Simulation summary

| Crystal | Symmetry | System | Theory | Remark | Result | expt. |
|---|---|---|---|---|---|---|
| La2AlRuO6 | #148 | - | PBE | - | mean atomic volume 11.9 Å3/atom | - |
| In3GaN4 | #12 | under biaxial strain of -0.8% in the (001) plane | PBE | doubtful | reciprocal of the direction-averaged inverse hole effective mass 0.868 mₑ | - |
| Bi4S3Te3 | - | sheet, +3% uniaxial strain in its plane, at right angles to a shortest lattice vector | PBE | - | CBM effective mass 0.12 mₑ | - |
| Ge3Hf3N8 | #6 | - | HSE06@PBE | - | calculated energy band gap 2.35 eV | - |
| AgLiSe | P4/mmm | - | PBE | - | mean atomic volume 24.3 Å3/atom | - |
| BaSr2Cl6 | P-6 | - | r2SCAN | - | cell parameter a 7.887 angstrom; length of lattice vector c 4.461 angstrom; mass per unit volume 3.630 g/cm3; nearest-neighbor distance averaged over all atoms 3.056 angstrom; shortest bond length from Cl to its first coordination sphere 2.947 angstrom; longest Cl bond length in the first coordination shell 3.677 angstrom | - |
| Ga2AlAs3 | #44 | - | PBEsol | - | cell parameter a 4.009 angstrom; lattice constant b 12.03 angstrom; length of lattice vector c 5.667 angstrom; mass per unit volume 4.756 g/cm3; nearest-neighbor distance averaged over all atoms 2.452 angstrom | - |
| AuCuSn | #139 | - | PET-MAD-S 1.6 (machine-learned potential) | - | mean atomic volume 18.2 Å3/atom | - |
| Hf2NbVO8 | #35 | - | MACE-MPA-0 (machine-learned potential) | - | bulk modulus 190 GPa | - |
| rutile GeO2 | #136 | under biaxial strain of +2% in the (001) plane | PBE | without LO-TO splitting | top zone-centre optical mode 755 1/cm | unstrained GeO2 (rutile, P42/mnm): highest zone-centre phonon 870 cm⁻¹ (B2g Raman) |
| AuHF2 | P4/mmm | - | PBE | - | density of states within about 0.2 eV of the Fermi energy 0.210 states/eV per atom; mean Fermi velocity ⟨vF⟩ 8.802 10⁵ m/s | - |
| Hf2SnSiO8 | #119 | - | PBEsol | - | bulk modulus 208 GPa | - |
| 2H-SiC | #186 | ε_biax = +1% in the (0001) plane, all other strains zero | LDA | - | strain energy per atom 3.938 meV/atom; avg. in-plane stress (+ = tension) 6.087 GPa | - |
| Mn2CoAgSb2 | R3m | -1% uniaxial strain along [11-20] | PBE | - | magnetic moment per atom 1.34 μ_B/atom | - |
| Ba4Al2TaNbO12 | #139 | - | r2SCAN+rVV10 | - | formation energy from the elements -3.29 eV atom⁻¹ | - |
| Ru2Ni | #129 | under biaxial strain of +1% in the (100) plane | PBEsol | - | density of states within about 0.2 eV of the Fermi energy 1.278 states/eV per atom; strain energy per atom 4.380 meV/atom; avg. in-plane stress (+ = tension) 5.699 GPa | - |
| GeSi3O8 | #65 | ε_biax = +3% in the (010) plane, all other strains zero | HSE06@PBE | - | calculated energy band gap 4.71 eV | - |
| SnSi3 | #156 | in the unit cell of GeSi3 | PBE | - | density of states within about 0.2 eV of the Fermi energy 0.117 states/eV per atom | - |
| MgZn4O5 | #8 | under biaxial strain of +1% in the (100) plane | PET-OMAD-S (machine-learned potential) | - | mean atomic volume 11.9 Å3/atom | - |
| As | #221 | - | PBE | - | density of states within about 0.2 eV of the Fermi energy 0.419 states/eV per atom; mean Fermi velocity ⟨vF⟩ 16.30 10⁵ m/s | - |
| GaAlP2 | #115 | in the unit cell of InAlP2 | PBE | doubtful | CBM effective mass 0.11 mₑ | - |
| MgZnZr2O6 | #146 | - | MACE-MPA-0 (machine-learned potential) | - | Hill-averaged shear modulus GH 66.70 GPa; Hill-averaged Young's modulus 172.5 GPa; c11 253.4 GPa; c12 113.7 GPa; c13 82.69 GPa; c33 200.2 GPa | - |
| SrCa2F6 | #139 | - | PBE0 | - | calculated energy band gap 9.70 eV | - |
| zinc-blende ZnS | - | - | GW (G0W0 from PBE) | - | calculated energy band gap 3.16 eV | band gap 3.68 eV (cubic, 298 K) |
| Sc6CoTe2 | P-62m | - | PBEsol | - | mass per unit volume 5.172 g/cm3; nearest-neighbor distance averaged over all atoms 2.806 angstrom; cell parameter a 7.652 angstrom; length of lattice vector c 3.697 angstrom; average nearest-neighbor distance at the 6-coordinate Co site 2.580 angstrom | a = 7.718 Å (polycrystal, 295 K, powder X-ray diffraction) |
| Li3Ti2SbO6 | C2/m | - | MACE-MPA-0 (machine-learned potential) | doubtful: it relaxed to a cell whose proportions differ from the given one's by over 8% | bulk modulus 117 GPa | - |
| Ag3CuAu2Sn2 | #6 | - | r2SCAN | - | density of states within about 0.2 eV of the Fermi energy 0.262 states/eV per atom | - |
| In2SnO5 | Pnma | - | PBEsol | - | reciprocal of the direction-averaged inverse hole effective mass 1.516 mₑ | - |
| SnBiSbTe4 | - | two-dimensional crystal | LDA | - | electron affinity (EA) 4.51 eV | - |
| rutile WO2 | #136 | - | PBEsol | - | density of states within about 0.2 eV of the Fermi energy 0.246 states/eV per atom | - |
| HfSiC2 | #156 | - | PET-OMat-S (machine-learned potential) | - | mean atomic volume 13.3 Å3/atom | - |
| α-Ti2O3 | - | under biaxial strain of +1% in the (10-10) plane | LDA | - | mean atomic volume 10.0 Å3/atom | unstrained Ti2O3 (R-3c): volume 10.53 Å³/atom (diffraction) |